At the r2SCAN level, RbZnInBr₆ in P312 shows a unit cell dimension a of 6.855 Å, a c lattice constant of 7.769 Å, a density of 3.914 g/cm^3 and an average nearest-neighbour interatomic distance of 2.726 Å.
At the r2SCAN level, wurtzite InN in P63mc (+3% uniaxial strain along [1-100]) shows a unit cell dimension a of 3.622 Å, a c lattice constant of 5.684 Å, a density of 6.765 g/cm^3, an average nearest-neighbour interatomic distance of 2.172 Å, a shortest N nearest-neighbour distance of 2.172 Å and a first-shell N bond distance (max.) of 2.180 Å. Measurements on unstrained InN (hexagonal, P63mc) find a = 3.548 Å and a density of 6.89 g/cm³.
According to PBEsol, MnCuGa in P6₃/mmc has a unit cell dimension a of 4.086 Å, a c lattice constant of 5.252 Å, a density of 8.232 g/cm^3 and an average nearest-neighbour interatomic distance of 2.448 Å.
At the r2SCAN level, BeO in I4/m shows a unit cell dimension a of 6.794 Å, a c lattice constant of 2.769 Å, a density of 2.600 g/cm^3, an average nearest-neighbour interatomic distance of 1.579 Å, a shortest O nearest-neighbour distance of 1.579 Å and a first-shell O bond distance (max.) of 1.672 Å. In experiments on BeO (P63mc), the density is 3000 kg/m³ (300 K).
According to r2SCAN, rutile germanium dioxide in P4₂/mnm (+2% biaxial strain parallel to (110)) has a unit cell dimension a of 4.444 Å, a c lattice constant of 2.936 Å, a density of 5.995 g/cm^3, an average nearest-neighbour interatomic distance of 1.903 Å, a shortest Ge nearest-neighbour distance of 1.896 Å and a first-shell Ge bond distance (max.) of 1.953 Å. In experiments on unstrained GeO2 (P42/mnm), a = 4.395, c = 2.86 Å (X-ray diffraction). In experiments on unstrained GeO2 (α, tetragonal, P42/mnm), the density is 6.239 g/cm³ (293 K).
At the HSE06 level, CaIn₂SnO₆ in R3 (P = 9 GPa) shows a unit cell dimension a of 5.447 Å, a c lattice constant of 14.38 Å, a density of 6.533 g/cm^3, an average nearest-neighbour interatomic distance of 2.075 Å, a shortest Ca nearest-neighbour distance of 2.211 Å and a first-shell Ca bond distance (max.) of 2.391 Å.
At the r2SCAN level, AlGa₂PAs₂ in I4̄m2 shows a unit cell dimension a of 3.958 Å, a c lattice constant of 16.81 Å, a density of 4.380 g/cm^3 and an average nearest-neighbour interatomic distance of 2.414 Å.
According to r2SCAN, bismuth oxytelluride in I4/mmm (under uniaxial strain of +1% in the [001] direction) has a unit cell dimension a of 3.980 Å, a c lattice constant of 12.92 Å, a density of 9.372 g/cm^3, an average nearest-neighbour interatomic distance of 2.563 Å, a shortest Bi nearest-neighbour distance of 2.341 Å and a first-shell Bi bond distance (max.) of 2.341 Å. Experiment gives unstrained Bi2O2Te (tetragonal layered, I4/mmm) a = 3.98, c = 12.7 Å.
At the HSE06 level, CdZn₃Hg₂S₅Se in Cm shows a unit cell dimension a of 17.72 Å, a b-axis length of 4.011 Å, a c lattice constant of 8.047 Å, a density of 5.660 g/cm^3, an average nearest-neighbour interatomic distance of 2.434 Å and a lattice parameter β (conventional cell) of 103.2 °.
At the r2SCAN level, TiVCSi in Pmm2 shows a unit cell dimension a of 2.894 Å, a b-axis length of 5.542 Å, a c lattice constant of 6.306 Å, a density of 4.560 g/cm^3 and an average nearest-neighbour interatomic distance of 2.168 Å.
According to r2SCAN, K₂PtSe₂ in Immm has a unit cell dimension a of 3.763 Å, a b-axis length of 7.405 Å, a c lattice constant of 9.713 Å, a density of 5.291 g/cm^3, an average nearest-neighbour interatomic distance of 2.833 Å and a shortest K nearest-neighbour distance of 3.345 Å.
According to PBEsol, Cr₂FeAl in Pmmm (remark: doubtful) has a unit cell dimension a of 2.894 Å, a b-axis length of 3.874 Å, a c lattice constant of 4.104 Å, a density of 6.743 g/cm^3, an average nearest-neighbour interatomic distance of 2.418 Å and a shortest Al nearest-neighbour distance of 2.418 Å.
According to r2SCAN, B₃N₂As in I4̄m2 (under uniaxial strain of +0.75% in the [110] direction) has a unit cell dimension a of 2.854 Å, a c lattice constant of 12.13 Å, a density of 4.549 g/cm^3, an average nearest-neighbour interatomic distance of 1.710 Å, a shortest N nearest-neighbour distance of 1.660 Å and a first-shell N bond distance (max.) of 1.663 Å.
According to r2SCAN, wolframite-type scandium niobate has a unit cell dimension a of 4.821 Å, a b-axis length of 5.688 Å, a c lattice constant of 5.093 Å, a density of 4.801 g/cm^3, an average nearest-neighbour interatomic distance of 1.942 Å and a lattice parameter β (conventional cell) of 91.08 °.
At the r2SCAN level, NbNi₂ in I4/mmm shows a unit cell dimension a of 3.159 Å, a c lattice constant of 7.812 Å, a density of 8.958 g/cm^3 and an average nearest-neighbour interatomic distance of 2.584 Å.
According to r2SCAN, Ce₄Mn₄SiGe₃ in I4mm (P = 5 GPa) has a unit cell dimension a of 5.877 Å, a c lattice constant of 12.58 Å, a density of 7.843 g/cm^3, an average nearest-neighbour interatomic distance of 2.521 Å, a shortest Si nearest-neighbour distance of 2.350 Å and a first-shell Si bond distance (max.) of 2.350 Å.
At the r2SCAN level, SbNO in Cc (remark: doubtful: two programs disagree under PBEsol) shows a unit cell dimension a of 7.846 Å.
At the r2SCAN level, AlB₂PAs₂ in Imm2 (under uniaxial strain of +2.4% in the [010] direction) shows a unit cell dimension a of 3.517 Å, a b-axis length of 10.81 Å, a c lattice constant of 5.055 Å, a density of 3.965 g/cm^3, an average nearest-neighbour interatomic distance of 2.094 Å and a shortest Al nearest-neighbour distance of 2.307 Å.
According to PBEsol, Mn₃FeNi₂ in P4/mmm has a unit cell dimension a of 2.849 Å, a c lattice constant of 8.439 Å, a density of 8.194 g/cm^3, an average nearest-neighbour interatomic distance of 2.449 Å and an average distance between Fe and its 8 nearest neighbours of 2.428 Å.
At the HSE06 level, Ag2AuTlTiS4 in P-42m shows a unit cell dimension a of 6.254 Å, a c lattice constant of 6.005 Å, a density of 5.607 g/cm^3 and an average nearest-neighbour interatomic distance of 2.467 Å.
According to r2SCAN, cubic perovskite strontium hafnate (P = 10 GPa) has a unit cell dimension a of 4.048 Å, a density of 7.862 g/cm^3, an average nearest-neighbour interatomic distance of 2.192 Å and a ⟨d⟩ from the Hf site to its 6 NNs of 2.024 Å. When SrHfO3 (E2_1 (perovskite type), Pm-3m) at ambient pressure is measured, a = 4.08 Å. When SrHfO3 (perovskite) at ambient pressure is measured, the density is 7.74 g/cm³ (from unit-cell volume).
At the HSE06 level, Be5STe4 in Imm2 shows a unit cell dimension a of 3.880 Å, a b-axis length of 19.41 Å, a c lattice constant of 5.458 Å, a density of 4.748 g/cm^3, an average nearest-neighbour interatomic distance of 2.305 Å and a mean Be NN distance of 2.258 Å.
According to r2SCAN, Rh₂In₃ in P3̄m1 (P = 4 GPa) has a unit cell dimension a of 4.442 Å, a c lattice constant of 5.449 Å, a density of 9.815 g/cm^3, an average nearest-neighbour interatomic distance of 2.696 Å, a shortest Rh nearest-neighbour distance of 2.693 Å and a first-shell Rh bond distance (max.) of 3.045 Å.
At the r2SCAN level, MgZnS₂ in Pna2₁ (-0.5% biaxial strain parallel to (001)) shows a unit cell dimension a of 6.741 Å, a b-axis length of 7.802 Å, a c lattice constant of 6.387 Å, a density of 3.041 g/cm^3, an average nearest-neighbour interatomic distance of 2.359 Å and a shortest Mg nearest-neighbour distance of 2.433 Å.
According to PBEsol, Rb₂HgO₂ in I4/mmm (-1% biaxial strain parallel to (110)) has a unit cell dimension a of 4.112 Å, a c lattice constant of 14.06 Å, a density of 5.640 g/cm^3, an average nearest-neighbour interatomic distance of 2.270 Å, a shortest Rb nearest-neighbour distance of 2.712 Å and a first-shell Rb bond distance (max.) of 2.954 Å. In the lab, unstrained Rb2HgO2 (I4/mmm) shows a = 4.13, c = 14.19 Å (powder, diffraction).
According to r2SCAN, Ag₂B₂SeTe₃ in C2 has a unit cell dimension a of 11.39 Å, a b-axis length of 6.153 Å, a c lattice constant of 5.954 Å, a density of 6.343 g/cm^3, an average nearest-neighbour interatomic distance of 2.320 Å and a lattice parameter β (conventional cell) of 118.7 °.
According to r2SCAN, CsKPbF₆ in P3m1 (-2% biaxial strain parallel to (0001)) has a unit cell dimension a of 6.136 Å, a c lattice constant of 4.935 Å, a density of 5.090 g/cm^3, an average nearest-neighbour interatomic distance of 2.259 Å, a shortest F nearest-neighbour distance of 2.072 Å and a first-shell F bond distance (max.) of 2.080 Å.
At the r2SCAN level, Ta₂Li in P2₁/m (P = 15 GPa) shows a unit cell dimension a of 2.624 Å, a b-axis length of 4.585 Å, a c lattice constant of 7.665 Å, a density of 13.30 g/cm^3, an average nearest-neighbour interatomic distance of 2.624 Å and a shortest Li nearest-neighbour distance of 2.624 Å.
At the r2SCAN level, AcAg₂BS₄ in I222 (under uniaxial strain of -1.2% in the [100] direction) shows a unit cell dimension a of 6.505 Å, a b-axis length of 6.616 Å, a c lattice constant of 7.471 Å, a density of 6.010 g/cm^3, an average nearest-neighbour interatomic distance of 2.233 Å and a shortest Ag nearest-neighbour distance of 2.536 Å.
According to r²SCAN+D3(BJ), zirconium silicon telluride in P4/nmm has a unit cell dimension a of 3.672 Å, a c lattice constant of 9.891 Å, a density of 6.148 g/cm^3, an average nearest-neighbour interatomic distance of 2.776 Å and an average distance between Zr and its 8 nearest neighbours of 2.866 Å. Measurements on it find a = 3.692, c = 9.499 Å (diffraction) and a density of 6.309 g/cm³ (tetragonal, X-ray density from lattice parameters).
According to r2SCAN, B2 CoHf has a unit cell dimension a of 3.170 Å, a density of 12.38 g/cm^3, an average nearest-neighbour interatomic distance of 2.745 Å and an average distance between Hf and its 8 nearest neighbours of 2.745 Å. When it is measured, a = 3.164 Å (CsCl type).
At the r2SCAN level, Ca₃SSe₂ in P3̄m1 (P = 0.5 GPa) shows a unit cell dimension a of 4.133 Å, a c lattice constant of 10.13 Å, a density of 3.438 g/cm^3, an average nearest-neighbour interatomic distance of 2.912 Å, a shortest Se nearest-neighbour distance of 2.945 Å and a first-shell Se bond distance (max.) of 2.946 Å.